Computed values

When CoNi2Cu2 (space group R-3m, no. 166) is calculated with PET-OMat-S (machine-learned potential), the B0 is 173 GPa.
We ran HSE06 hybrid DFT on In2Ga2P3As (space group R3m, no. 160) and found that its calculated direct gap Eg,dir is 0.962 eV.
We ran DFT (PBEsol) on K2SbNbO6 (space group Pmm2, no. 25) (-3% biaxial strain in the (100) plane, other dimensions held) and found that its average of the two in-plane principal stresses (tension taken as positive) is -15.35 GPa.
We ran DFT-LDA on hcp Hf (+1.5% biaxial strain in the (10-10) plane) and found that its DOS near EF (about ±0.2 eV) is 0.861 states/eV per atom and its Fermi velocity averaged over the Fermi surface is 3.680 10⁵ m/s.
We ran r2SCAN meta-GGA on chalcopyrite LiGaSe2 and found that its me* is 0.28 m₀.
We ran PET-OMat-S (machine-learned potential) on AgCu2Sn (space group F-43m, no. 216) (at 16 GPa) and found that its atomic volume is 14.5 A^3/atom.
When MgCdPI (space group P3m1, no. 156) (+0.5% biaxial strain in the (0001) plane) is calculated with PBEsol+D3(BJ), the energy difference ΔE with respect to the unstrained lattice is 0.537 meV atom⁻¹ and the average of the two in-plane principal stresses (tension taken as positive) is 0.587 GPa.
We ran DFT-LDA on Ir2NiCuAl4 (space group Cmmm, no. 65) (-1.2% uniaxial strain along [010]) and found that its atomic volume is 12.5 A^3/atom.
In the lab, CaF2 (fluorite, Fm-3m) at ambient pressure shows a highest zone-centre phonon of 320 cm⁻¹ (Raman spectroscopy). When CaF2 (space group P42/mnm) (at 2.5 GPa) is calculated with DFT (PBEsol) (remark: without LO-TO splitting), the ω_max(Γ) is 451 cm-1.
When MnFe2O4 (Fd-3m) is measured, the saturation moment per atom is 0.714 μB (extrapolated to 0 K). When jacobsite (MnFe2O4) is calculated with PBE+U, the magnetic moment per atom is 0.71 μ_B/atom.
When RuFeCd2O6 (space group Cmcm, no. 63) is calculated with r2SCAN meta-GGA, the largest atomic spin magnetic moment is 3.980 μB.
When LiVO2 (space group R-3m, no. 166) is calculated with DFT (PBEsol) (remark: without LO-TO splitting), the ω_max(Γ) is 608 cm-1.